* vanadium tantalum sulfide (VTaS$_4$) (P2/c, no. 13): DFT (PBEsol) mean atomic volume 17.4 Å³/atom
* zirconium sulfide (ZrS) (P4/nmm, no. 129): r2SCAN meta-GGA mean atomic volume 18.0 Å³/atom [experiment: volume 19.88 Å³/atom (diffraction)]